WAg2Cu (P4/mmm, No. 123)
functional: PET-OMat-S (machine-learned potential)
average volume per atom: 15.6 Å³/atom

Tl2SnCd2Te4 (C2/m, No. 12)
functional: PET-OMAD-S (machine-learned potential)
average volume per atom: 31.7 Å³/atom

NiAu4Ag (P4/mmm, No. 123)
functional: r2SCAN
average volume per atom: 16.3 Å³/atom

MgS2 (Pnnm)
functional: HSE06
average volume per atom: 19.3 Å³/atom

Y3GaSe2 (Immm, No. 71), +1% biaxial strain in the (001) plane
functional: HSE06
average volume per atom: 24.8 Å³/atom

Rb2AsAgCl6 (Fm-3m, No. 225)
functional: r2SCAN
average volume per atom: 27.4 Å³/atom

SrRhGe3 (I4mm, No. 107)
functional: HSE06
average volume per atom: 20.0 Å³/atom

Rb2SnAs2 (Ibam, No. 72)
functional: r2SCAN
average volume per atom: 36.9 Å³/atom
experiment: volume = 36.15 Å³/atom (diffraction)

In4BAs2PSb2 (Cm, No. 8), -0.8% biaxial strain in the (001) plane
functional: MACE-MPA-0 (machine-learned potential)
average volume per atom: 27.6 Å³/atom

BaPbTi2O6 (Pmm2)
functional: PBEsol
average volume per atom: 12.6 Å³/atom

MgC2 (P42/mnm, No. 136), -0.5% biaxial strain in the (001) plane
functional: LDA
average volume per atom: 12.1 Å³/atom

TaMoN2 (Pmma, No. 51)
functional: r2SCAN
average volume per atom: 10.4 Å³/atom

TiPdAu (I4mm, No. 107), -1.5% biaxial strain in the (110) plane
functional: PET-OMAD-S (machine-learned potential)
average volume per atom: 15.3 Å³/atom

AgInSeTe (Cc)
functional: LDA
average volume per atom: 28.8 Å³/atom

Al4AsSb3 (P-4m2, No. 115), +2% uniaxial strain along [100]
functional: LDA
average volume per atom: 27.3 Å³/atom

CsHF2 (R-3m, No. 166)
functional: SevenNet-l3i5 (machine-learned potential)
average volume per atom: 23.3 Å³/atom

SbSeCl (R3m, No. 160)
functional: r2SCAN+D3(BJ)
average volume per atom: 28.3 Å³/atom

CeAg2Ga (Fm-3m, No. 225)
functional: PBEsol+D3
average volume per atom: 19.7 Å³/atom

open-framework Si (Si24) (Cmcm, No. 63), +1.6% uniaxial strain along [010]
functional: HSE06
average volume per atom: 21.8 Å³/atom
experiment: unstrained Si (Fd-3m): volume = 20.02 Å³/atom (300 K, diffraction)

SrCaMg4Si2Sn2 (Amm2, No. 38)
functional: HSE06
average volume per atom: 24.7 Å³/atom

Ag2Sb2O7 (C2/m, No. 12)
functional: N12
remark: doubtful: it relaxed to a cell whose proportions differ from the given one's by over 8%
average volume per atom: 15.3 Å³/atom

In2BP3 (I-4m2, No. 119), -1.2% biaxial strain in the (001) plane
functional: PBEsol
average volume per atom: 19.8 Å³/atom

TiMo2Si2C5 (R3m)
functional: HSE06
average volume per atom: 11.6 Å³/atom

PbSi2CGe2 (Imm2)
functional: PET-MAD-S 1.6 (machine-learned potential)
average volume per atom: 21.1 Å³/atom

Y2Mn3NiGe4 (C222, No. 21)
functional: r2SCAN
remark: doubtful: the cell isn't fully relaxed
average volume per atom: 16.9 Å³/atom

Li3YSb2 (P-3m1, No. 164)
functional: PET-OMAD-S (machine-learned potential)
average volume per atom: 20.6 Å³/atom

CO2 (C2, No. 5), -2% biaxial strain in the (001) plane
functional: r2SCAN
average volume per atom: 8.9 Å³/atom
experiment: unstrained CO2 (Pa-3): volume = 14.82 Å³/atom (150 K, diffraction)

AuIn2 (I4/mcm)
functional: HSE06
average volume per atom: 22.3 Å³/atom
experiment: AuIn2 (Fm-3m): volume = 22.91 Å³/atom (diffraction)

VSi2C3 (P3m1, No. 156)
functional: LDA
average volume per atom: 10.5 Å³/atom

HfW2VC4 (I4/mmm)
functional: r2SCAN
average volume per atom: 10.5 Å³/atom

In2Si2O7 (C2/m, No. 12), -2.4% uniaxial strain along [010]
functional: PET-OMAD-S (machine-learned potential)
average volume per atom: 11.9 Å³/atom
experiment: unstrained In2Si2O7 (C2/m): volume = 11.89 Å³/atom (300 K, diffraction)

AuZn5 (P-62m)
functional: r2SCAN
average volume per atom: 14.5 Å³/atom